First-principles data

## ZnLa6SiC2 (P4/mmm, no. 123)
PBE+D3 results
formation energy: -0.11 eV/atom

## PbSnO3 (P4mm)
GW (G₀W₀@LDA) results
calculated Eg^dir: 3.779 eV
expt.: PbSnO3 (Fd-3m): band gap = 2.8 eV (powder, UV-vis diffuse reflectance)

## Al9Mn3P (P63/mmc, no. 194)
PBE results
largest on-site spin moment: 0.610 μ_B

## ZnNi4O5 (Immm, no. 71), (001) in-plane biaxial strain of +3%, no out-of-plane cell relaxation
PBE results
magnetic moment per atom: 0.79 μ_B/atom

## Nb2S3Se (P3m1, no. 156), at p = 1.5 GPa
r2SCAN+D3(BJ) results
volume per atom: 19.5 Å³ per atom

## Sc2PCl3 (P4/mmm, no. 123), +1.5% [110] uniaxial strain
revPBE results
volume per atom: 23.8 Å³ per atom

## Ta2O5 (Pbam, no. 55)
r²SCAN results
calculated E_gap: 3.37 eV
expt.: Ta2O5 (phase not stated): band gap = 4.0 eV (approximate)

## RuTi2La3O9 (P4/mmm, no. 123)
PBEsol results
volume per atom: 12.0 Å³ per atom

## Ge
PBEsol results
K0: 67 GPa
expt.: bulk modulus = 77 GPa (diamond structure, single crystal)

## NbSeTe, sheet, +1% biaxial strain in its plane
r²SCAN results
density of states within about 0.2 eV of the Fermi energy: 0.951 states/eV per atom
E_strained − E_unstrained: 2.527 meV/atom
average in-plane stress σ2D (+ tensile, − compressive): 1.026 N/m

## Cu3CoW2Ti2 (I4mm, no. 107)
EAM (force field) results
remark: doubtful: it relaxed to a cell whose proportions differ from the given one's by over 8%
Hill shear modulus: 63.39 GPa
Young's modulus (Voigt–Reuss–Hill average): 168.1 GPa
c11: 281.9 GPa
c12: 80.45 GPa
c13: 137.0 GPa
c33: 186.1 GPa

## PtHfSi (Pnma, no. 62), (001) biaxial strain, ε = +1%
r²SCAN results
E_strained − E_unstrained: 3.463 meV/atom
average in-plane normal stress (+ tensile, − compressive): 3.462 GPa

## Ga5InAs6 (P3m1, no. 156), -3% [0001] uniaxial strain
PBE+D3(BJ) results
volume per atom: 23.6 Å³ per atom

## Ag
SevenNet-l3i5 (machine-learned potential) results
Hill shear modulus: 21.60 GPa
Young's modulus (Voigt–Reuss–Hill average): 60.15 GPa
c11: 111.1 GPa
c12: 84.28 GPa
c44: 29.73 GPa
Poisson's ratio νH in the Hill approximation: 0.393
expt.: shear modulus = 30.3 GPa (fcc), Young's modulus = 82.7 GPa (isotropic), C11 = 122 GPa (cubic, 298 K), C12 = 93.4 GPa (single crystal, 293 K), C44 = 46 GPa (single crystal, 300 K), Poisson's ratio = 0.38 (298 K)

## Ru5Ta3B2 (P4/mbm, no. 127), -1.2% [110] uniaxial strain
PBE results
remark: doubtful: the k-mesh, or the interpolation on it, may be too coarse
volume per atom: 13.3 Å³ per atom

## ScGe2SbS5 (P3m1, no. 156)
GW (G₀W₀@PBE) results
calculated Eg^dir: 1.032 eV

## AlGa4InP6 (R3, no. 146), (0001) biaxial strain, ε = -2%
r2SCAN+D3(BJ) results
calculated E_gap: 1.61 eV

## LuAgS2 (R-3m, no. 166)
WC results
effective mass of electrons: 0.57 m₀

## VRb2CS (P-6m2, no. 187)
PET-OMat-S (machine-learned potential) results
formation energy: 0.31 eV/atom

## Pt2Fe5Os (Cmmm, no. 65)
PBEsol results
remark: doubtful: it includes the strain energy of another functional's geometry
formation energy: 0.02 eV/atom

## MoWS4, 2D form
PBE0@PBE results
calculated E_gap: 3.09 eV

## Ti3CoNa2O8 (R3, no. 146)
r²SCAN results
largest on-site spin moment: 2.620 μ_B

## SnAuAgMg (F-43m, no. 216)
r²SCAN results
density of states within about 0.2 eV of the Fermi energy: 0.272 states/eV per atom

## Ti3Zr3C2N4 (Cm, no. 8)
PET-MAD-S 1.6 (machine-learned potential) results
remark: without LO-TO splitting
highest optical phonon frequency at Γ: 625 1/cm

## epsilon-FeSi (P213, no. 198)
r²SCAN results
remark: without LO-TO splitting
highest optical phonon frequency at Γ: 489 1/cm
expt.: highest zone-centre phonon = 436 cm⁻¹ (cubic B20, Raman scattering)

## V3Fe2Ir (Pmma)
PBE results
magnetic moment per atom: 0.00 μ_B/atom

## Sn11Si (Cm, no. 8)
PBE results
remark: without LO-TO splitting
highest optical phonon frequency at Γ: 293 1/cm

## GeS, 2D form, under an in-plane biaxial strain of +1.5%
PBE results
calculated E_gap: 1.85 eV

## MnGaAlS4, sheet, +3% uniaxial strain in its plane, at right angles to a shortest lattice vector
MACE-MPA-0 (machine-learned potential) results
E_strained − E_unstrained: 3.803 meV/atom
uniaxial membrane stress (negative in compression): 2.293 N/m

## stannite-type HgCu2SiTe4, (001) biaxial strain, ε = -3.6%
PBEsol results
E_strained − E_unstrained: 15.23 meV/atom
average in-plane normal stress (+ tensile, − compressive): -2.543 GPa

## YTlOSe (Pmm2), +1.6% biaxial strain in the (010) plane
PBE results
E_strained − E_unstrained: 2.721 meV/atom
average in-plane normal stress (+ tensile, − compressive): 0.953 GPa

## Sr6CN2Se (P4/mmm, no. 123)
PBEsol results
softest optical mode frequency at q = 0 (negative if unstable): -178.5 1/cm